## tetragonal RuSn<sub>2</sub> (space group No. 140), +2% (110) biaxial strain, out-of-plane dimension fixed
PET-OMAD-S (machine-learned potential) results
lowest optical phonon at the zone centre (negative if imaginary): 76.32 cm⁻¹

## BaO (space group P42/mnm)
r²SCAN results
lowest optical phonon at the zone centre (negative if imaginary): 28.50 cm⁻¹

## monoclinic Cl<sub>4</sub>NaOTa (space group No. 5), -0.8% biaxial strain parallel to (100)
HSE06+D3(BJ) results
remark: doubtful: the cell's symmetry or starting geometry may have kept it from a lower structure
lowest optical phonon at the zone centre (negative if imaginary): -47.00 cm⁻¹

## rhombohedral B<sub>2</sub>O<sub>6</sub>PbSi (space group No. 148)
PBEsol results
lowest optical phonon at the zone centre (negative if imaginary): 95.31 cm⁻¹
mean electronic relative permittivity: 3.950
long-wavelength refractive index (mean over directions): 1.988
birefringence (extraordinary less ordinary index): -0.050

## monoclinic MgPbSnTe<sub>4</sub>Zn (space group No. 10)
PBEsol results
lowest optical phonon at the zone centre (negative if imaginary): 23.83 cm⁻¹

## chalcopyrite BeN<sub>2</sub>Si (space group No. 122)
SOGGA results
lowest optical phonon at the zone centre (negative if imaginary): 428.2 cm⁻¹

## cubic BaCoIn<sub>3</sub> (space group No. 221)
PBEsol results
lowest optical phonon at the zone centre (negative if imaginary): 68.03 cm⁻¹

## 2H-S<sub>2</sub>Ta (space group No. 194), +3% biaxial strain parallel to (0001)
rev-vdW-DF2 results
lowest optical phonon at the zone centre (negative if imaginary): 28.45 cm⁻¹

## alpha-Ge<sub>3</sub>N<sub>4</sub>, ε_[11-20] = -1.2%, uniaxial
r²SCAN results
lowest optical phonon at the zone centre (negative if imaginary): 117.3 cm⁻¹
mean electronic relative permittivity: 4.767
long-wavelength refractive index (mean over directions): 2.183
expt.: unstrained Ge3N4 (Fd-3m): refractive index 2.4 (Brillouin scattering combined with laser ultrasonics)

## β-P<sub>2</sub>W, -1% biaxial strain parallel to (100)
PBEsol results
lowest optical phonon at the zone centre (negative if imaginary): 167.2 cm⁻¹

## hexagonal AlHNaSb (space group No. 186)
HSE06 results
lowest optical phonon at the zone centre (negative if imaginary): 40.29 cm⁻¹

## cubic GaRhRuSc (space group No. 216)
PBEsol results
lowest optical phonon at the zone centre (negative if imaginary): 170.1 cm⁻¹

## trigonal CaGa<sub>2</sub>Li<sub>2</sub>Sc (space group No. 164), +3% biaxial strain parallel to (0001)
PBEsol results
lowest optical phonon at the zone centre (negative if imaginary): 79.17 cm⁻¹

## rhombohedral H<sub>6</sub>LaRh (space group No. 166)
r²SCAN results
lowest optical phonon at the zone centre (negative if imaginary): 78.67 cm⁻¹

## tetragonal Bi<sub>2</sub>CuLa (space group No. 129)
PBEsol results
lowest optical phonon at the zone centre (negative if imaginary): 30.39 cm⁻¹

## RuNi2Ag (space group R-3m), on the lattice of CoNi2Ag
PET-OMat-S (machine-learned potential) results
lowest optical phonon at the zone centre (negative if imaginary): 74.76 cm⁻¹

## TiCr2 (space group Fd-3m), +1% uniaxial strain along [111]
PBEsol results
lowest optical phonon at the zone centre (negative if imaginary): 232.8 cm⁻¹

## tetragonal Al<sub>4</sub>N<sub>2</sub>PSb (space group No. 115)
HSE06 results
lowest optical phonon at the zone centre (negative if imaginary): 80.49 cm⁻¹

## tetragonal Hf<sub>2</sub>Mg<sub>2</sub>Pd (space group No. 139)
HISS results
lowest optical phonon at the zone centre (negative if imaginary): 62.53 cm⁻¹

## rhombohedral As<sub>2</sub>CaGa<sub>2</sub>O<sub>7</sub> (space group No. 155)
LDA results
lowest optical phonon at the zone centre (negative if imaginary): -91.54 cm⁻¹

## ScAgGa (space group P-6m2), +1.5% uniaxial strain along [1-100]
HSE06 results
lowest optical phonon at the zone centre (negative if imaginary): 93.52 cm⁻¹

## Zn2GeTe4 (space group I-42m), +1.5% uniaxial strain along [100]
r²SCAN results
lowest optical phonon at the zone centre (negative if imaginary): 56.02 cm⁻¹

## CoAu2In2 (space group P3m1)
HSE06 results
remark: doubtful
lowest optical phonon at the zone centre (negative if imaginary): 58.79 cm⁻¹

## tetragonal CaLiSn (space group No. 139)
PBEsol results
lowest optical phonon at the zone centre (negative if imaginary): 59.89 cm⁻¹

## cassiterite (O<sub>2</sub>Sn), +1% biaxial strain parallel to (100)
PET-OMAD-S+D3(BJ) (machine-learned potential) results
lowest optical phonon at the zone centre (negative if imaginary): 141.1 cm⁻¹

## TiSnS2Se2 (space group Pm), at 2 GPa
r2SCAN+D3(BJ) results
lowest optical phonon at the zone centre (negative if imaginary): 46.74 cm⁻¹

## tetragonal Ca<sub>3</sub>S<sub>4</sub>Sr (space group No. 123), ε_[110] = +0.75%, uniaxial
HSE06 results
lowest optical phonon at the zone centre (negative if imaginary): 74.87 cm⁻¹

## BaPdCuSi (space group R3m)
PBEsol results
lowest optical phonon at the zone centre (negative if imaginary): 58.17 cm⁻¹
resistivity from phonons at 300 K (in the basal plane): 14.85 μΩ cm
resistivity from phonons at 300 K (along c): 169.9 μΩ cm
electron-phonon coupling constant λ: 0.450
electrons' mean free path at 300 K: 6.861 nm

## orthorhombic InMgS<sub>4</sub>Sc (space group No. 74)
PBEsol results
lowest optical phonon at the zone centre (negative if imaginary): 69.65 cm⁻¹

## Zn4SSe2Te (space group P4/mmm)
PBEsol results
lowest optical phonon at the zone centre (negative if imaginary): -96.43 cm⁻¹

## cubic O<sub>2</sub>Po (space group No. 225)
PBEsol results
lowest optical phonon at the zone centre (negative if imaginary): 133.6 cm⁻¹

## orthorhombic AlGa<sub>5</sub>P<sub>4</sub>Sb<sub>2</sub> (space group No. 25), +0.75% biaxial strain parallel to (001)
HSE06 results
lowest optical phonon at the zone centre (negative if imaginary): 55.52 cm⁻¹